First-principles data

| Formula | Space group | Case | Functional | Elastic Debye temperature θ<sub>D</sub> [K] | experiment |
|---|---|---|---|---|---|
| Lu | P63/mmc | - | PBEsol | 199.8 | Debye temperature = 184.5 K (from elastic constants, ultrasonic elastic constants) |
| ZrVC<sub>2</sub> | #123 | - | r²SCAN | 795.0 | - |
| Sr-122 | #69 | - | PBEsol | 341.6 | SrFe2As2 (I4/mmm): Debye temperature = 245 K (in the distorted spin-density-wave phase, from the low-temperature heat capacity, on a single crystal) |
| MoAlB MAB phase | - | - | PBEsol | 704.9 | Debye temperature = 676 K (from the low-temperature heat capacity, on a polycrystal) |
| ScPt | #166 | - | PBEsol | 254.3 | ScPt (CsCl type, Pm-3m): Debye temperature = 227 K (calorimetric, extrapolated to 0 K) |
| NbSiC<sub>2</sub> | #156 | - | PBEsol | 607.1 | - |
| Mg<sub>2</sub>ZnO<sub>3</sub> | #139 | - | PBEsol | 733.7 | - |
| ScAgS2 | P3m1 | - | PBEsol | 271.4 | - |
| ZnLa | Pm-3m | on the lattice of MgLa | PBEsol | 197.8 | - |
| WVC<sub>2</sub> | #164 | - | PBEsol | 693.9 | - |
| ordered In<sub>0.25</sub>Al<sub>0.75</sub>As | #160 | - | PBEsol | 330.9 | - |
| CsCl-type CoGa | - | - | PBEsol | 419.9 | - |
| osarsite (OsAsS) | P21/c | - | PBEsol | 454.9 | - |
| TiHfCP | #123 | - | r²SCAN | 539.5 | - |
| WMo2Pt | P4/mmm | - | PBEsol | 389.0 | - |
| NbRuRhCu | P4mm | - | PBEsol | 401.7 | - |
| TiWRuCu | P4mm | - | PBEsol | 395.2 | - |
| Sc2GaN3 | I4/mmm | - | PBEsol | 789.5 | - |
| TaWNb2 | Fm-3m | - | PBEsol | 273.9 | - |
| InGa<sub>2</sub>N<sub>3</sub> | #119 | - | PBEsol | 505.8 | - |
| ordered Cs<sub>0.25</sub>Li<sub>0.75</sub>F | #221 | - | PBEsol | 322.2 | - |
| marcasite-type iron diphosphide | - | - | PBEsol | 794.6 | - |
| BeCdZnTe<sub>3</sub> | #156 | - | PBEsol | 215.7 | - |
| ordered PbS<sub>0.5</sub>Se<sub>0.5</sub> | #156 | - | revPBE | 170.9 | - |
| TiInN2 | P4/nmm | 2 + 2 superlattice | PBEsol | 634.5 | - |
| VTaCN | P-6m2 | - | PBEsol | 494.5 | - |
| TiVC<sub>2</sub> | #123 | - | r²SCAN | 988.5 | - |
| gamma titanium aluminide | - | - | PBEsol | 564.2 | - |
| fcc gold | - | - | PBE | 147.7 | Debye temperature = 165 K (low-temperature value) |
| ScAlRh<sub>2</sub> | #123 | - | PET-OMAD-S (machine-learned potential) | 426.4 | - |
| B<sub>3</sub>N<sub>2</sub>P | #119 | - | PBE | 1441 | - |
| KScTe<sub>2</sub> | #166 | - | LAK | 232.8 | - |